[PBEsol] MgSrK₂P₂ (No. 115): bulk modulus B0 = 27 GPa
[MACE-MPA-0 (machine-learned potential)] SnCd₂SiAs₄ (No. 121), +1.2% [100] uniaxial strain: lowest optical phonon frequency at Γ (imaginary shown as negative) = 44.04 cm^-1
[HISS+SOC] MoSSe (No. 8), biaxially strained by +2.25% in the (100) plane: theoretical Eg = 1.0 eV [expt.: MoSSe (P3m1): optical gap 1.68 eV (film, 1 layer, photoluminescence)]
[PBEsol] SrHSBr (P63mc) (remark: doubtful: it relaxed to a cell whose proportions differ from the given one's by over 8%): theoretical smallest direct gap = 3.871 eV
[r2SCAN] WNbRuNi (P-1): Γ-point frequency of the computational cell's topmost phonon branch = 255.9 cm^-1
[PBEsol] AuPd₂Hf (No. 139): E_f = -0.8 eV/atom
[rSCAN] Mg2ZnBN3 (P63/mmc): theoretical Eg = 1.3 eV
[HSE06] LaK₂RbBr₆ (No. 146): theoretical smallest direct gap = 5.910 eV
[rVV10] GeSc2Te4 (R-3m), +1.5% biaxial strain in the (0001) plane: lowest optical phonon frequency at Γ (imaginary shown as negative) = 38.24 cm^-1
[SevenNet-0+D3(BJ) (machine-learned potential)] GaIn₃S₂Se₄ (No. 1): polycrystalline shear wave velocity = 1.563 km/s, Debye temperature (elastic) = 175.2 K
[r2SCAN] magnesium carbonate (MgCO₃) (No. 150), -1% [0001] uniaxial strain (remark: without LO-TO splitting): ω_max(Γ) = 1471 cm^-1 [expt.: unstrained MgCO3 (R-3c): highest zone-centre phonon 1446 cm⁻¹ (single crystal, Raman)]
[mBEEF] SrAu2AgZn2 (P-3m1): density of states within about 0.2 eV of the Fermi energy = 0.345 states/eV per atom
[rVV10] VSnSe₂Te₂ (No. 156) (remark: without LO-TO splitting): ω_max(Γ) = 270 cm^-1
[PBEsol+DMFT] rhombohedral CuLaO₃, biaxially strained by -1.5% in the (101̄0) plane: max. long-lived d moment (PM state) = 0.106 μB, largest instantaneous d-electron local moment = 0.940 μB, m*/m_band = 1.310
[r2SCAN] ZrHfSb (No. 15) (remark: doubtful: differences from other cells or methods may come from unequal k-meshes, smearings or other settings): Γ-point frequency of the computational cell's topmost phonon branch = 252.0 cm^-1
[HSE06] KLuO2 (P63/mmc), +4.5% shear strain between [1-100] and [11-20] (remark: without LO-TO splitting): ω_max(Γ) = 510 cm^-1
[vdW-DF-cx] Rb4SSe (P4/mmm): Voigt–Reuss–Hill shear modulus = 7.50 GPa, Hill Young's modulus EH = 19.90 GPa, elastic modulus C11 = 28.79 GPa, elastic modulus C12 = 17.02 GPa, elastic modulus C13 = 12.02 GPa
[MACE-MPA-0+D3(BJ) (machine-learned potential)] elemental nitrogen (N) (No. 71), P = 3 GPa (remark: doubtful: it relaxed to a cell whose proportions differ from the given one's by over 8%): V/N = 17 Å^3/atom
[AM05] SrLaPd6Au4 (Immm): V/N = 19 Å^3/atom
[AM05] La3SnO (Pm-3m): density of states within about 0.2 eV of the Fermi energy = 0.950 states/eV per atom, Voigt–Reuss–Hill shear modulus = 39.69 GPa, Hill Young's modulus EH = 101.4 GPa, elastic modulus C11 = 135.3 GPa, elastic modulus C12 = 46.20 GPa, elastic modulus C44 = 36.74 GPa
[r2SCAN] Ir4BiSb3P4 (P1): theoretical density = 10.71 g cm⁻³, mean nearest-neighbour (NN) spacing = 2.422 Å, unit-cell parameter a = 6.223 Å, lattice constant b = 6.287 Å, c = 6.294 Å, mean bond length at the Sb site for 4-fold coordination = 2.662 Å
[HISS] MnAu4 (I4/m): density of states within about 0.2 eV of the Fermi energy = 0.233 states/eV per atom, spin polarization near EF = -4.31 %, maximum site-projected spin moment = 4.629 μB [expt.: ordered moment 4.15 μB (for Mn)]
[r2SCAN] α-SnS (Pnma), -1.2% biaxial strain in the (010) plane: strain energy per atom = 0.922 meV/atom, avg. in-plane stress (+ = tension) = -0.457 GPa
[r2SCAN] Hg₃S₂Se (No. 15) (remark: doubtful): hole eff. mass (directional harmonic avg.) = 0.823 m_0